At the revPBE level, rock-salt NbC (No. 225) shows an atomic volume of 11.4 Å^3/atom. As measured, it has a volume of 11.16 Å³/atom (diffraction).

At the GGA-PBE level, trigonal cadmium zinc telluride CdZn₂Te₃ (No. 156) shows an atomic volume of 31.7 Å^3/atom.